crystal & space group & case & functional & theoretical E_gap [eV] & experiment \\
\hline
Zn3Ga2AlIn3O12 & Cm, No. 8 & - & PBE0@PBE & 3.9 & - \\
AgLi3H4F8 & R-3m, No. 166 & - & HSE06@PBE & 5.3 & - \\
NbTaLi2O6 & R3, No. 146 & - & HSE06@PBE & 5.4 & - \\
Zn2Cd2MgTe5 & R3m, No. 160 & - & HSE06 hybrid DFT & 1.7 & - \\
ZrTa2C3 & Immm & (001) surface, 19.3 Å film & vdW-DF-cx & 0.0 & - \\
MgKAs (11-20) surface & P6_3mc, No. 186 & 8.9 Å thick film & DFT (PBEsol) & 0.6 & - \\
ordered Mg0.5Zn0.5O & Cm, No. 8 & - & HSE03 & 3.5 & Mg0.5Zn0.5O (alloy): band gap 4.5 eV (film) \\
In5AlN6 (10-10) surface & P31m, No. 157 & 15.8 Å thick film & HSE06@PBE & 1.2 & - \\
PbS (10-10) surface & P6_3mc, No. 186 & 7.1 Å thick film & HSE06 hybrid DFT & 1.5 & bulk PbS (phase not stated): band gap 0.41 eV (bulk value) \\
ZnIn2Te3Se & Cm & - & PBE+D3(BJ) & 0.6 & - \\
ordered CoBr0.5Cl2.5 & Amm2, No. 38 & - & rev-vdW-DF2 & 0.8 & - \\
Al2Ni3Sb2 (010) surface & Cm, No. 8 & 3.9 Å thick film & DFT (PBE) & 0.0 & - \\
AlCuAg2 (010) surface & Cm, No. 8 & 7.4 Å thick film & DFT-LDA & 0.0 & - \\
orthorhombic GeS & Pnma & sheet, 2 layers & HSE06@PBE & 2.0 & GeS (Pnma): band gap 1.6 eV (nanostructure, 60 layers, absorption edge) \\
MoW3S6O2 & Cm, No. 8 & - & HSE03 & 1.2 & - \\
Li2NaRbO2 (100) surface & Pmn2_1, No. 31 & 3.4 Å thick film & HSE06@PBE & 2.8 & - \\
SnTaTe4 & P2/m, No. 10 & free-standing 2D crystal, 2-layer slab & DFT-LDA & 0.0 & - \\
SiO2 (100) surface & P2_1, No. 4 & 4.3 Å thick film & DFT-LDA & 6.0 & bulk SiO2 (phase not stated): band gap 9.0 eV (indirect) \\
ferroelectric NbLiO3 & R3c, No. 161 & - & HSE06 hybrid DFT & 4.9 & band gap 3.76 eV (powder, diffuse reflectance) \\
SnHfO4 (100) surface & Cmmm, No. 65 & 13.6 Å thick film & HSE06@PBE & 3.2 & - \\
antifluorite Li2Se & Fm-3m & (111) surface, 13.7 Å film & DFT (PBEsol) & 3.1 & - \\
InBAs2 (11-20) surface & R3m, No. 160 & 3.8 Å thick film & revPBE+D3(BJ) & 1.2 & - \\
Sr4HfZrTi2O12 & I4/mmm & - & PBE0 & 4.6 & - \\
ZrSiO4 (110) surface & I4_1/amd, No. 141 & 4.6 Å thick film & HSE06@PBE & 6.0 & bulk ZrSiO4 (body-centred tetragonal, I41/amd): band gap 6.5 eV (approximate experimental value) \\